Within PBEsol, a freestanding sheet of iron telluride (remark: doubtful) is found to have a work function of 4.4 eV.
Within GFN1-xTB (tight binding), HfSi5N8 [Pm] is found to have a calculated direct band gap of 1.830 eV.
Within PBE, Al8Mn4Ti [I4/mmm] (under +2.25% shear between [110] and [001]) is found to have a density of states N(E) averaged over approximately EF ± 0.4 eV of 0.741 states/eV per atom, an elastic strain energy of 1.665 meV/atom and a tangential stress of 1.690 GPa.
Within PBEsol, In2Sc2YN5 [Imm2] (+1.6% equibiaxial strain in (001)) is found to have a lowest optical phonon frequency at Γ (imaginary shown as negative) of 94.11 cm⁻¹.
Within LDA, Zr2PbBaO6 [P4/mmm] (+0.5% equibiaxial strain in (001)) is found to have a cell volume per atom of 14 Å3/atom.
Heusler MnCo2Ga [Fm-3m] was studied in PW91, where its calculated band-gap energy equals 0.0 eV. Measurements on MnCo2Ga (Fm-3m) find a band gap of 0 eV (L2_1 full Heusler, metallic, no gap).
Within PBEsol, titanium orthosilicate [P2] (remark: doubtful) is found to have an electron band mass of 5.17 m₀.
InAg [P4/mmm] (relaxed from Cmmm) was studied in r2SCAN, where its density of states N(E) averaged over approximately EF ± 0.2 eV equals 0.327 states/eV per atom, its mean Fermi speed equals 13.32 10⁵ m/s and its structural energy difference relative to the P4/mmm form equals -0.88 meV/atom.
La2GaAlO6 [C2/m] (-1% biaxial strain in the (001) plane) was studied in LDA (remark: doubtful), where its hole conductivity effective mass (directional harmonic mean) equals 1.198 m₀.
Within PBE+U, Cd2CrPO6 [Cmcm] is found to have a cell volume per atom of 15 Å3/atom.
NbZrSi2O8 [P1] was studied in PBE, where its E_form equals -2.7 eV/atom.
Within PBE, Mn5Si3-type pentatantalum trisilicide is found to have a density of states N(E) averaged over approximately EF ± 0.4 eV of 0.615 states/eV per atom.
V2MnCdO6 [Pc] was studied in r2SCAN, where its net magnetic moment μ equals 0.0 μB per atom.
Within PBEsol, Ta3LaO9 [C2/m] (uniaxial strain ε = +0.8% along [001]) (remark: doubtful) is found to have an electron band mass of 0.46 m₀.
diamond cubic tin (uniaxial strain ε = +0.8% along [001]) was studied in PBEsol, where its cell volume per atom equals 35 Å3/atom. In the lab, unstrained Sn (Fd-3m) shows a volume of 34.19 Å³/atom (diffraction).
Within WC, GeSi5 [Imm2] is found to have a calculated direct band gap of 0.926 eV.
Within HSE06@PBE, SnMgO2 [Pm] is found to have a calculated direct band gap of 2.452 eV.
Within PBE+D3(BJ), antimony trisulfide [R-3m] (-1.2% equibiaxial strain in (0001)) (remark: without LO-TO splitting) is found to have a maximum zone-center phonon frequency (no LO-TO splitting) of 298 cm⁻¹.
Within LDA, Cd4P2Se [P-6m2] is found to have a density of states N(E) averaged over approximately EF ± 0.2 eV of 0.064 states/eV per atom.
Within SevenNet-0+D3(BJ) (machine-learned potential), Ti2GeO2 [I-4m2] (remark: doubtful: it relaxed to a cell whose proportions differ from the given one's by over 8%) is found to have a cell volume per atom of 16 Å3/atom.
Zn3CdS4 [Amm2] was studied in HSE06@PBE, where its calculated direct band gap equals 2.927 eV. When Cd0.25Zn0.75S (alloy, P63mc) is measured, the band gap is 3.2 eV (film, optical absorption).
Within LAK, platinum dibismuthide [P-3m1] is found to have an E_form of -0.2 eV/atom.
Within MACE-MPA-0 (machine-learned potential), MoSnSi [P3212] (-3% biaxial strain in the (0001) plane, other dimensions held) is found to have an elastic strain energy of 44.13 meV/atom and an average in-plane normal stress (+ tensile, − compressive) of -16.48 GPa.
Within PBEsol, cadmium selenide [P63mc] is found to have a cell volume per atom of 28 Å3/atom.